DFT results

compound  symmetry  case  theory  remark  result  experimental value
ε-TeI₄  -  -  revTPSS  it relaxed far from the starting structure  average volume per atom 64.7 Å^3/atom  -
half-Heusler BiPdGd  -  -  revPBE  -  average volume per atom 26.5 Å^3/atom  -
orthorhombic BeSiN2  Pna21  -  HSEsol  -  lattice constant a 4.945 angstrom; b-axis lattice constant 5.708 angstrom; length of lattice vector c 4.642 angstrom  a = 2.869, c = 4.668 Å (mean value; basic cell, superstructure ignored, on the paper's own axes)
tetragonal TiBaO₃  P4mm  -  rVV10  -  lattice constant a 4.011 angstrom; length of lattice vector c 4.146 angstrom  a = 3.992 Å (perovskite)
orthorhombic Bi₂I₄O₁₃  P2₁2₁2₁  r2SCAN-optimized structure  an optimally tuned hybrid with r2SCAN's spin-orbit coupling  -  calculated bandgap energy 4.57 eV  -
rhombohedral Bi2Te3  R-3m  on the r2SCAN+rVV10 structure  CAM-B3LYP  -  calculated bandgap energy 2.87 eV  band gap 0.15 eV (300 K)
monoclinic LiN₃  C2/m  -  vdW-DF-cx  -  formation energy from the elements -0.21 eV per atom  formation enthalpy 10.8 kJ/mol, or 0.028 eV/atom (298 K)
Dy4GaSbS9  Aea2  -  rev-vdW-DF2  -  lattice constant a 13.457 angstrom; b-axis lattice constant 13.751 angstrom; length of lattice vector c 13.980 angstrom  a = 13.476, b = 13.81, c = 14.011 Å (293 K, diffraction, on the paper's own axes)
tetragonal TiCu₂Rb₂S₄  P4₂/mcm  -  BLYP  -  formation energy from the elements -1.14 eV per atom  -
L12 AlNi₃  -  -  PBE  -  magnetic moment 0.18 Bohr magnetons per atom  saturation moment per atom 0.0575 μB (L12)
CsCl-type NH₄Cl  P4̄3m  -  vdW-DF-cx  -  rigidity modulus μ of the isotropic aggregate 15.2 GPa; polycrystalline Young's modulus E 38.0 GPa; orientation-averaged Poisson's ratio 0.253; C11 46.4 GPa; C12 15.3 GPa; C13 15.3 GPa  -
orthorhombic SrB₄O₇  Pmn2₁  -  PBE0  -  calculated lowest direct bandgap 10.34 eV  -